{"compound": "antiperovskite SnLa₃C", "method": "r²SCAN+rVV10", "V/N [A^3/atom]": 28}
{"compound": "Ni₂SrRaSi₂", "space_group": "Pcca", "method": "r²SCAN", "V/N [A^3/atom]": 24}
{"compound": "LiCl·H₂O", "space_group": "Pmma", "method": "r²SCAN", "V/N [A^3/atom]": 11, "experiment": "LiH2ClO (Cmcm): volume 11.10 Å³/atom (diffraction)"}
{"compound": "K2Cu9S6", "space_group": "Pmm2", "method": "r²SCAN", "V/N [A^3/atom]": 18}
{"compound": "KNO₂", "space_group": "Imm2", "method": "r²SCAN", "V/N [A^3/atom]": 18, "experiment": "KNO2 (Cm): volume 18.41 Å³/atom (diffraction)"}
{"compound": "BaB₄O₇", "space_group": "Pmn2₁", "method": "r²SCAN", "V/N [A^3/atom]": 9}
{"compound": "Ag₃YCl₆", "space_group": "R3̄", "method": "r²SCAN+rVV10", "V/N [A^3/atom]": 24}
{"compound": "BeSrF₄", "space_group": "P2₁/c", "method": "r²SCAN", "V/N [A^3/atom]": 12}
{"compound": "Ta₂Y₃Si₃", "space_group": "P6₃/mcm", "method": "r²SCAN", "V/N [A^3/atom]": 20}
{"compound": "NpTe₂", "space_group": "P4/nmm", "method": "r²SCAN", "V/N [A^3/atom]": 31}
{"compound": "NdPtSi", "space_group": "I41md", "method": "r²SCAN", "V/N [A^3/atom]": 21}
{"compound": "Y2PI2", "space_group": "R-3m", "method": "rev-vdW-DF2", "V/N [A^3/atom]": 30}
{"compound": "InIrLu", "space_group": "P6̄2m", "method": "r²SCAN", "V/N [A^3/atom]": 20}
{"compound": "PtPr₃P₂", "space_group": "Cmcm", "method": "r²SCAN", "V/N [A^3/atom]": 26}
{"compound": "Zn₂Pb₅F₁₄", "space_group": "Cmce", "method": "r²SCAN", "V/N [A^3/atom]": 14}
{"compound": "alpha-PbSnF4", "space_group": "P4/nmm", "method": "r²SCAN+rVV10", "V/N [A^3/atom]": 16}